Crystal & Symmetry & System & Theory & Result & lab value \\
\hline
Ta$_2$VMn$_3$ (0001) & P-3m1, no. 164 & treated as non-magnetic & DFT-r2SCAN & work function 3.81 eV & - \\
RbNbS$_2$ & P-6m2, no. 187 & - & DFT-HSE06 & calculated band gap 0.99 eV & - \\
Yb$_2$Al$_2$O$_5$ & Pnma, no. 62 & - & DFT-HSE06 & calculated band gap 1.08 eV & - \\
GaGeSbO$_6$ & P4$_2$nm, no. 102 & - & DFT-r2SCAN & enthalpy of formation -1.81 eV atom⁻¹ & - \\
BaNi$_2$P$_8$ & I4/mmm, no. 139 & - & DFT-r2SCAN & ω$_{max}$(Γ) without LO-TO splitting 521 cm⁻¹; frequency of the lowest-lying optical mode -344 cm⁻¹ & - \\
ordered Mg$_{0.5}$Zn$_{0.5}$S & Pmc2$_1$, no. 26 & - & DFT-HSE06 & calculated minimum direct energy gap 3.83 eV; mass density 2.99 g/cm³; formation energy with respect to competing phases 17 meV per atom & - \\
SrTa$_2$V$_2$O$_{11}$ & Cc, no. 9 & - & DFT-r2SCAN & bulk elastic modulus 65 GPa & - \\
SnGe$_2$Si$_3$ & P-3m1, no. 164 & - & DFT-r2SCAN & enthalpy of formation 0.09 eV atom⁻¹ & - \\
FeBe$_2$Si & F-43m, no. 216 & - & DFT-r2SCAN & enthalpy of formation 0.04 eV atom⁻¹ & - \\
Li$_2$CaTe$_2$ & P-3m1, no. 164 & treated as non-magnetic & DFT-r2SCAN & mean atomic volume 26.7 A^3/atom & - \\
BiGe$_2$O$_6$ (11-22) & P-31m, no. 162 & - & r2SCAN+rVV10 & E$_{surf}$ 1.01 J/m^2 & - \\
LiGa$_3$Sb$_2$S$_2$ & P-4m2, no. 115 & - & DFT-r2SCAN & mean atomic volume 24.3 A^3/atom & - \\
LiMgCuGa & F-43m, no. 216 & - & DFT-r2SCAN & mean atomic volume 14.3 A^3/atom & - \\
low tridymite (SiO$_2$) & Cc, no. 9 & - & DFT-r2SCAN & d$_h$ 0.5 pC/N; largest shear piezoelectric strain constant 0.9 pC/N; maximum thickness-shear electromechanical coupling coefficient k² 0.1 % & - \\
NaGa3N3H & P3m1 & temperature: 300 & Boltzmann equation in r2SCAN & κ$_l$,avg (300 K, phonon BTE, r2SCAN) 34.09 W m⁻¹ K⁻¹; lattice thermal conductivity along the least conductive direction at 300 K (r2SCAN) 7.47 W m⁻¹ K⁻¹; κ$_{ph}$ anisotropy (most conductive over least conductive direction) at T = 300 K in r2SCAN 6.3; mean relative phonon linewidth at 300 K (r2SCAN) 0.6 %; ratio of coherence conductivity κ$_c$ to total lattice thermal conductivity κ$_L$ at 300 K (BTE with the r2SCAN functional) 0.25 % & - \\
LiAsSe2 & R-3m & - & r2SCAN+rVV10 & calculated band gap 1.08 eV & LiAsSe2 (Cc): band gap = 1.06 eV (powder) \\